Computed values

brookite (titanium(IV) oxide), uniaxial [001] strain of -3%, laterally clamped
functional: LDA
direction-averaged hole mass mh (harmonic mean): 1.463 m₀
lab value: unstrained TiO2 (anatase, I41/amd): hole mass 0.8 m_e (298 K)

monoclinic Y₃Sc₂InN₆ in P2/m
functional: PBEsol
formation enthalpy: -1.6 eV/atom

tetragonal Pb₂TiSnO₆ in I4mm
functional: revPBE
direction-averaged hole mass mh (harmonic mean): 0.629 m₀

Al3As2Sb in P3m1, -1% biaxial strain in the (0001) plane
functional: PBEsol
remark: without LO-TO splitting
maximum zone-center phonon frequency (no LO-TO splitting): 378 cm^-1

tetragonal dimanganese antimonide in P4/nmm
functional: PBEsol
remark: not the ground state
V/N: 15 Å³ per atom
lab value: volume 18.17 Å³/atom (diffraction)

trigonal HfTiTaN₃ in P-3m1, P-3m1-ordered, unlike-pair fraction 33%
functional: optB88-vdW
density of states within about 0.4 eV of the Fermi energy: 0.381 states/eV per atom

orthorhombic HfTa₂C₃ in Cmmm
functional: LDA
density of states within about 0.4 eV of the Fermi energy: 0.282 states/eV per atom

orthorhombic Pb₃S₂Se in Cmcm
functional: PET-OMAD-S (machine-learned potential)
remark: doubtful
total energy with respect to the Imm2-ordered phase: -0.827 meV/atom

cubic VTiSi in F-43m
functional: r²SCAN
density of states within about 0.2 eV of the Fermi energy: 0.860 states/eV per atom
mean Fermi velocity ⟨vF⟩: 3.213 10⁵ m/s
spin polarization ratio near the Fermi energy: 4.82 %
max. atomic spin moment ms: 2.657 μB

GeSiC2 in P-4m2
functional: GW (G₀W₀@LDA)
computed smallest direct gap: 2.680 eV

trigonal Sb₂O₃ (antimony sesquioxide) in P-3m1
functional: HSE06@PBE
computed smallest direct gap: 1.562 eV
lab value: Sb2O3 (Pccn): optical gap 3.32 eV (taking the transition as direct, at an unstated temperature, by diffuse reflectance, on a powder)

rhombohedral TlYS₂ in R-3m
functional: RPBE
direction-averaged hole mass mh (harmonic mean): 0.391 m₀

rhombohedral In₄AlP₅ in R3m, +1% [0001] uniaxial strain
functional: PET-OMat-S+D3(BJ) (machine-learned potential)
V/N: 25 Å³ per atom

SnSSe, isolated sheet
functional: HSE06
computed smallest direct gap: 1.891 eV

tetragonal CeO₂ (ceric oxide) in P4₂/mnm
functional: PBEsol
E − E_fluorite: 176.8 meV/atom

monoclinic TiTaNbSi₆ in P2
functional: SevenNet-l3i5 (machine-learned potential)
V/N: 15 Å³ per atom

orthorhombic K₃Co₂O₄ in Cmcm
functional: PBE+U
formation enthalpy: -1.5 eV/atom

monoclinic Ti₂SnO₆ in C2, (001)-plane biaxial strain: -1%
functional: PBE0
computed electronic band gap: 6.1 eV

hexagonal WSi2 in P6222
functional: PBE
elastic tensor component C44: 137.1 GPa
isotropic Poisson ratio (VRH): 0.227
polycrystalline longitudinal elastic wave velocity vl: 6.541 km s⁻¹
vt (polycrystal): 3.889 km s⁻¹
θD from the mean sound velocity: 536.8 K
lab value: WSi2 (I4/mmm): Poisson's ratio 0.14, Debye temperature 625 K (single crystal, from elastic constants, from pulse-echo elastic constants at room temperature)

cubic ScZr₂Al in Fm-3m
functional: LDA
density of states within about 0.2 eV of the Fermi energy: 1.037 states/eV per atom
mean Fermi velocity ⟨vF⟩: 2.453 10⁵ m/s

MoS₂ (moly disulfide), isolated sheet
functional: PW91
VBM depth below vacuum: 6.0 eV

CsRbF2 in P4/mmm
functional: PBEsol
remark: doubtful
direction-averaged hole mass mh (harmonic mean): 1.638 m₀

monoclinic SnSiO₄ in C2/m, (100) in-plane biaxial strain of +2%, no out-of-plane cell relaxation
functional: PBEsol
⟨dNN⟩: 1.701 Å
minimum distance from Sn to its nearest neighbors: 1.919 Å
first-shell Sn bond distance (max.): 1.946 Å

monoclinic Al₃Sn in C2/m
functional: PBEsol
mean distance d_avg of the 12 nearest atoms from the Al site: 2.989 Å